Simulation summary

r2SCAN meta-GGA predicts that monoclinic RbCsAg3AuP2 (Cm, No. 8) has an average distance from Au to its 2 nearest neighbors of 2.347 Å and an average distance from Ag to its 2 nearest neighbors of 2.383 Å. HSE06 hybrid DFT predicts that orthorhombic AlInGa2As3Sb (Amm2, No. 38) (+3% biaxial strain in the (001) plane) has a computed lowest direct band-gap energy E_dir of 0.343 eV, a strain energy per atom of 14.32 meV/atom and an average in-plane stress (σ_xx + σ_yy)/2 (tensile > 0) of 2.888 GPa. PBEsol+D3(BJ) predicts that rhombohedral SrCaBi2O6 (R3, No. 146) (-2.25% biaxial strain in the (10-10) plane) has a computed energy gap of 2.16 eV. DFT (PBEsol) gives tetragonal HfZrSn2S8 (I-4m2, No. 119) (remark: without LO-TO splitting) a highest optical phonon frequency at Γ of 427 cm-1. r2SCAN meta-GGA gives AgAlO2 (P63/mmc) (+3% uniaxial strain along [0001]) a mean atomic volume of 11.2 A^3/atom. In the lab, unstrained AgAlO2 (P63/mmc) shows a volume of 11.09 Å³/atom (diffraction). r2SCAN meta-GGA gives orthorhombic HfMoGe (Pnma, No. 62) (+1.5% biaxial strain in the (100) plane) a mean atomic volume of 17.4 A^3/atom. DFT (PBEsol) gives cubic NaAg3ZrSe4 (P-43m, No. 215) a lowest zone-center optical phonon frequency (negative if imaginary) of 39.85 cm-1, an orientationally averaged electronic relative permittivity ε_r,∞ of 5.957, a long-wavelength index of refraction (isotropic average) of 2.441 and a Δn (n_e − n_o) of 0.000. PET-MAD-S 1.6 (machine-learned potential) predicts that tetragonal AuCuIn4 (P4/mmm, No. 123) has an E_f of -0.18 eV atom⁻¹. r2SCAN meta-GGA predicts that orthorhombic BaPtGaSn2 (Imm2, No. 44) has a lowest zone-center optical phonon frequency (negative if imaginary) of 35.62 cm-1. DFT-LDA predicts that rhombohedral TaW6 (R-3m, No. 166) has a density of states within about 0.2 eV of the Fermi energy of 0.404 states/eV per atom. r2SCAN meta-GGA gives tetragonal BaCaMg (I4mm, No. 107) (+2% biaxial strain in the (110) plane) a computed energy gap of 0.00 eV. HSE06 hybrid DFT predicts that antiperovskite La3InC has a computed energy gap of 0.00 eV. MACE-MPA-0 (machine-learned potential) predicts that orthorhombic VSiC2 (Pmn21, No. 31) has an incompressibility of 166 GPa. PET-OMat-S (machine-learned potential) predicts that rhombohedral Ru (R-3m, No. 166) (remark: without LO-TO splitting) has a highest optical phonon frequency at Γ of 247 cm-1. r2SCAN meta-GGA predicts that cubic ScMnCo4 (F-43m, No. 216) (on the lattice of YMnCo4) has a density of states within about 0.2 eV of the Fermi energy of 1.003 states/eV per atom, a DOS spin polarization near E_F of -67.81 % and a maximum local spin moment of 3.974 μ_B. r2SCAN meta-GGA gives SrCdAg5 (I-4m2) a mean atomic volume of 20.8 A^3/atom. HSE06 hybrid DFT predicts that trigonal AlB2N3 (P3m1, No. 156) (at 4.5 GPa) has a computed energy gap of 4.47 eV. DFT (PBEsol) predicts that Ru6Ge2Si (P-6) has an elastic constant C33 of 374.8 GPa, an elastic constant C44 of 125.0 GPa, a Voigt-Reuss-Hill Poisson ratio ν_VRH of 0.337, a polycrystalline longitudinal sound velocity of 5.930 km/s, a transverse wave speed c_T in a polycrystalline solid of 2.940 km/s and a Debye characteristic temperature from elastic data of 409.2 K. DFT (PBEsol) predicts that Al5Bi3Se3 (Pmm2) has an E_f of -0.25 eV atom⁻¹. DD-r2SCANH predicts that rhombohedral Be3ZnS2Se2 (R3m, No. 160) has a computed energy gap of 3.29 eV. SCAN gives orthorhombic HgPb3S2Se2 (Pmm2, No. 25) a density of states within about 0.2 eV of the Fermi energy of 0.067 states/eV per atom. HSE12s gives orthorhombic Ag2Au (Immm, No. 71) a density of states within about 0.2 eV of the Fermi energy of 0.235 states/eV per atom and a ⟨v_F⟩ of 12.88 10⁵ m/s. r2SCAN meta-GGA predicts that MoCu2Al (Cmmm) has an a of 3.920 Å, a b of 3.915 Å, a length of lattice vector c of 6.815 Å, a ρ_calc of 7.940 g/cm3, a nearest-neighbor distance averaged over all atoms of 2.548 Å and an average distance from Mo to its 12 nearest neighbors of 2.722 Å. MACE-MPA-0 (machine-learned potential) gives cubic Li3Cu (Fm-3m, No. 225) a lowest zone-center optical phonon frequency (negative if imaginary) of 157.0 cm-1. r2SCAN meta-GGA gives MgScAg2 (Fm-3m) (on the lattice of MgScCu2) an electrical resistivity at 300 K of 9.8 uOhm cm. optB86b-vdW predicts that monoclinic TeSe2 (C2/m, No. 12) (-1% uniaxial strain along [001]) (remark: doubtful: it relaxed to a cell whose proportions differ from the given one's by over 8%) has a mean atomic volume of 26.9 A^3/atom. DFT (PBEsol) gives cubic ZrRuIrAl (F-43m, No. 216) an E_f of -0.87 eV atom⁻¹. DFT (PBEsol) predicts that trigonal Cd3Sb2 (P-3m1, No. 164) (remark: without LO-TO splitting) has a highest optical phonon frequency at Γ of 118 cm-1. DFT (PBEsol) predicts that monoclinic Sn3SiGe4 (Pm, No. 6) has a mean atomic volume of 26.6 A^3/atom. DFT (PBEsol) predicts that monoclinic CaZnTeO5 (C2/c, No. 15) has an orientationally averaged electronic relative permittivity ε_r,∞ of 4.021 and a long-wavelength index of refraction (isotropic average) of 2.005. PET-OMat-S (machine-learned potential) predicts that tetragonal OsGa3 (P42/mnm, No. 136) has a mean atomic volume of 18.5 A^3/atom. r2SCAN+D3(BJ) gives WV2S5Te (Cm) a net magnetization of 0.18 Bohr magnetons per atom.